Computed values

According to SCAN0, monoclinic Y2Se3 in C2/m (-1.5% biaxial strain in the (001) plane) has a computed lowest direct band-gap energy E_dir of 3.541 eV.
According to rev-vdW-DF2, Ce2N2Se in P-3m1 has a computed lowest direct band-gap energy E_dir of 0.897 eV.
According to evGW0@r2SCAN, monoclinic ZrO2 in P21/c (-3.6% uniaxial strain along [010], other dimensions held) has a computed lowest direct band-gap energy E_dir of 6.024 eV. As measured, unstrained ZrO2 (monoclinic, P21/c) has a smallest direct gap of 5.3 eV (electron energy loss spectroscopy).
According to sX-LDA, GeInF5 in C2/c (on the lattice of GeBiF5) has a computed lowest direct band-gap energy E_dir of 4.231 eV.
According to r2SCANh, hexagonal LiMgSb in P63mc has a computed lowest direct band-gap energy E_dir of 2.420 eV.
At the HSE06 level, monoclinic Pb5S3Se2 in C2/m shows a computed lowest direct band-gap energy E_dir of 0.840 eV.
According to r2SCAN, RbTlInNbTe4 in I222 has a computed lowest direct band-gap energy E_dir of 1.308 eV.
According to HSE06, tetragonal KAg2PSe4 in I-42m has a computed lowest direct band-gap energy E_dir of 2.097 eV and a harmonic average of the effective mass of holes over crystal directions of 0.517 m_e.
According to PBEsol+D3, K4H2ClBr in P2/m has a computed lowest direct band-gap energy E_dir of 3.770 eV.
According to B1WC, rhombohedral LiAuH2 in R-3m (+3% uniaxial strain along [0001], other dimensions held) has a computed lowest direct band-gap energy E_dir of 1.337 eV.
According to TASK, rhombohedral MgCdS2 in R3m (at 6 GPa) has a computed lowest direct band-gap energy E_dir of 3.766 eV.
According to HSE06, Zn4SSe3 in Cm (-1.5% biaxial strain in the (001) plane) has a computed lowest direct band-gap energy E_dir of 2.582 eV.